DFT results

Within DFT-PBEsol, Ba2MnVO6 (space group P4/mmm) (remark: without LO-TO splitting) is found to have a highest-frequency Γ mode without LO–TO splitting of 513 cm-1.
Tl5VF8 (space group R-3m) was studied in PBE+U, where its largest local spin magnetic moment μ_spin equals 1.900 Bohr magnetons.
Within PBE+D3(BJ), HfTiS4 (space group P-3m1) (+2.4% uniaxial strain along [0001]) (remark: doubtful: the gap is so narrow that the bands may be inverted) is found to have a direction-averaged hole mass mh (harmonic mean) of 0.281 m_0.
WTiN (space group Cm) ((001)-plane biaxial strain: -0.75%) was studied in DFT (r2SCAN), where its a-axis lattice constant equals 5.083 Å, its cell length b equals 8.821 Å, its c-axis lattice parameter equals 4.810 Å, its crystallographic density Dx equals 11.35 g/cm3, its mean nearest-neighbour distance equals 2.071 Å and its minimum distance from Ti to its nearest neighbors equals 2.044 Å.
ZrTiO4 (space group Pmn21) (+2.25% shear strain between [100] and [010]) was studied in HSE06+D3(BJ), where its calculated Eg^dir equals 5.061 eV. When unstrained ZrTiO4 (alloy, Pbcn) is measured, the band gap is 3.65 eV (diffuse reflectance at room temperature).
Within LDA (VWN), LiAlBr4 (lithium tetrabromoaluminate) (space group Cmmm) is found to have an effective mass of electrons of 0.31 m_0.
MgSrH4 (space group P4/mmm) was studied in DFT-PBE, where its crystallographic density Dx equals 2.552 g/cm3, its mean nearest-neighbour distance equals 2.243 Å, its a-axis lattice constant equals 3.725 Å, its c-axis lattice parameter equals 5.438 Å and its average distance from the H site to its 9 nearest neighbors equals 2.461 Å.
Zn2CdO3 (space group P3m1) ((0001)-plane biaxial strain: +1%) was studied in DFT-PBEsol, where its calculated bandgap equals 0.00 eV.
SnPdAg2 (space group Pm) ((001)-plane biaxial strain: -2%) was studied in PBE+SOC, where its DOS within ~0.2 eV of EF equals 0.370 states/eV per atom.
Within DFT-PBEsol, LiGa (space group Fd-3m) (on the lattice of LiAl) is found to have a DOS within ~0.2 eV of EF of 0.193 states/eV per atom and an average band velocity magnitude at EF of 5.919 10⁵ m/s.
matlockite PbFCl ((001)-plane biaxial strain: -0.75%) was studied in DFT-PBEsol, where its a-axis lattice constant equals 4.031 Å, its c-axis lattice parameter equals 7.255 Å, its crystallographic density Dx equals 7.372 g/cm3, its mean nearest-neighbour distance equals 2.691 Å, its minimum distance from Cl to its nearest neighbors equals 3.042 Å and its d_max from Cl to its first coordination shell equals 3.554 Å. In experiments on unstrained PbFCl (P4/nmm), a = 4.11, c = 7.246 Å. In experiments on unstrained PbFCl (tetragonal, P4/nmm), the density is 7.05 g/cm³ (298 K).
Ni9Pt2Fe (space group P4/mmm) was studied in WC, where its DOS within ~0.4 eV of EF equals 1.225 states/eV per atom, its spin polarization near the Fermi level equals -53.37 % and its largest local spin magnetic moment μ_spin equals 2.904 Bohr magnetons.